First-principles data

WCo3Si4 (R3)
functional: PET-OMat-S (machine-learned potential)
volume: 12.2 Å3/atom

ordered Ta0.25Nb0.75 (P2/m), cell parameters taken from TaMo3
functional: HSE06
theoretical bandgap energy: 0.00 eV

BaPd2Si (R-3m)
functional: SevenNet-l3i5 (machine-learned potential)
K0: 77 GPa

WV2B6 (P6/mmm)
functional: WC
volume: 8.1 Å3/atom

ordered Mg2PdGa0.5Al0.5 (P-6m2)
functional: HSE06
remark: doubtful: it includes the strain energy of another functional's geometry
formation energy per atom: -0.58 eV per atom

α-rubidium azide
functional: r2SCAN
remark: without LO-TO splitting
maximum zone-center phonon frequency (no LO-TO splitting): 2100 cm-1
experimental value: highest zone-centre phonon = 2008 cm⁻¹ (infrared)

Sc6CoPtCu4 (C2/m)
functional: HSE06
volume: 17.0 Å3/atom

Se2S (C2), biaxial ε∥ = +1.2%, (010) plane
functional: r2SCAN+D3(BJ)
theoretical bandgap energy: 1.38 eV

IrAu2 (I4/mmm)
functional: MS0
volume: 15.7 Å3/atom

BaPdO3 (P63mc), +2.4% uniaxial strain along [11-20]
functional: QSGW
theoretical smallest valence-to-conduction band gap at the same k-point: 4.216 eV

LaYV2O8 (I-4m2)
functional: r2SCAN
highest Γ-point phonon frequency of the simulation cell: 908.3 cm-1
formation energy referenced to the I41/amd phases of YVO4 and LaVO4: 17.04 meV per atom

ScAt3 (Cmcm)
functional: HSE06+D3(BJ)
lowest zone-centre optic mode frequency (negative when imaginary): 25.46 cm-1

alpha-WSnO4, biaxial ε∥ = +0.75%, (100) plane
functional: HSE06
volume: 14.0 Å3/atom
experimental value: unstrained WSnO4 (Pnna): volume = 13.65 Å³/atom (diffraction)

ordered InSb0.75P0.25 (P-43m)
functional: PET-OMAD-S (machine-learned potential)
arithmetic mean of the Voigt and Reuss shear moduli: 19.70 GPa
Hill Young's modulus EH: 51.88 GPa
highest Γ-point phonon frequency of the simulation cell: 277.4 cm-1
formation energy referenced to the F-43m phases of InP and InSb: 28.14 meV per atom
νH: 0.317
HV (empirical estimate): 2.974 GPa

VW (Fd-3m), biaxial ε∥ = +0.75%, (111) plane
functional: PBEsol
mean density of states in a window of roughly ±0.2 eV centred on EF: 0.880 states/eV per atom
average band velocity magnitude at EF: 5.210 10⁵ m/s
elastic strain energy: 1.647 meV per atom
mean in-plane stress σ∥ (positive = tensile): 2.401 GPa

MgNbOsGa (F-43m)
functional: LAK
hole effective mass mh* harmonically averaged over directions: 0.459 mₑ